The (11-20) surface of CCs2GeS in P-6m2, #187 (3.6 Å thick layer) was studied in DFT (PBEsol) (remark: doubtful), where its mean density of states in a window of roughly ±0.2 eV centred on EF equals 1.410 states/eV per atom.
The (001) surface of NbO4Y in P2/c, #13 (10.5 Å thick layer) was studied in DFT (PBEsol), where its calculated smallest valence-to-conduction band gap at the same k-point equals 3.561 eV. As measured, bulk NbO4Y (C2/c) has a band gap of 4.1 eV (powder, absorption edge and luminescence excitation).
Within DFT (PBEsol), the (010) surface of monoclinic HNaO in P21/m, #11 (5.1 Å thick layer) is found to have a CBM depth below vacuum of 1.72 eV.
Ga_Si (site 3 of 5) in C4Ge2Si5Sn in P3m1, #156 (doped with 20% gallium) was studied in DFT (PBE), where its mean density of states in a window of roughly ±0.4 eV centred on EF equals 0.112 states/eV per atom.